First-principles data

r2SCAN gives YFeC2 [Amm2] a volume of 12.4 Å³/atom.

r2SCAN gives CsIr2Sn2 [I4/mmm] a volume of 28.6 Å³/atom.

r2SCAN gives CrB-type ThPt a volume of 24.7 Å³/atom.

r2SCAN gives cubic lithium hydride [#225] a volume of 8.0 Å³/atom. In experiments on it, the volume is 8.16 Å³/atom (diffraction).

r2SCAN predicts that HfCo2SiC [Cmcm] has a volume of 11.8 Å³/atom.

r2SCAN+rVV10 predicts that rhombohedral TlAlF6 [#148] has a volume of 12.2 Å³/atom.

vdW-DF3-opt2 predicts that trigonal La2SbCl2 [#164] has a volume of 29.8 Å³/atom.

r2SCAN gives tetragonal UPt3 [#139] a volume of 17.9 Å³/atom. In the lab, UPt3 (P63/mmc) shows a volume of 17.62 Å³/atom (diffraction).

r2SCAN gives tetragonal HoNi2Si2 [#139] a volume of 14.6 Å³/atom. Experiment gives it a volume of 14.77 Å³/atom (diffraction).

HSE06+D3 predicts that monoclinic Li2PbHg3Cl12 [#12] has a volume of 24.6 Å³/atom.

r2SCAN predicts that triclinic Li2Al2Si3O10 [#2] has a volume of 9.5 Å³/atom.

r2SCAN+rVV10 predicts that orthorhombic Na2PdP2 [#63] has a volume of 20.9 Å³/atom.

r2SCAN+rVV10 predicts that silver subfluoride (Ag2F) [#164] has a volume of 14.5 Å³/atom. In experiments on it, the volume is 14.56 Å³/atom (diffraction).

r2SCAN predicts that TiIrPt2 [P4/nmm] has a volume of 14.9 Å³/atom.

r2SCAN+rVV10 predicts that fcc scandium trihydride has a volume of 6.6 Å³/atom.

r2SCAN gives trigonal Ti2NbC3 [#164] a volume of 10.5 Å³/atom.

r2SCAN gives rhombohedral KTbS2 [#166] a volume of 26.1 Å³/atom. Experimentally, it has a volume of 25.94 Å³/atom (295 K, diffraction).

r2SCAN+rVV10 predicts that orthorhombic Na3ErCl6 [#29] has a volume of 24.8 Å³/atom. Measurements on Na3ErCl6 (P21/c) find a volume of 25.21 Å³/atom (diffraction).

r2SCAN+rVV10 gives WMoO6 [P-1] a volume of 12.7 Å³/atom.

r2SCAN predicts that Mg2HfNb6O11 [P-3m1] has a volume of 12.1 Å³/atom.

r2SCAN gives orthorhombic potassium pentafluorotellurate [#57] a volume of 17.3 Å³/atom. In experiments on it, the volume is 17.39 Å³/atom (diffraction).

r2SCAN predicts that orthorhombic SmSF [#38] has a volume of 17.4 Å³/atom. When SmSF (P4/nmm) is measured, the volume is 17.29 Å³/atom (diffraction).

r2SCAN predicts that rhombohedral Ba3SnH5 [#166] has a volume of 23.8 Å³/atom.

r2SCAN predicts that orthorhombic ReGa3 [#63] has a volume of 16.1 Å³/atom.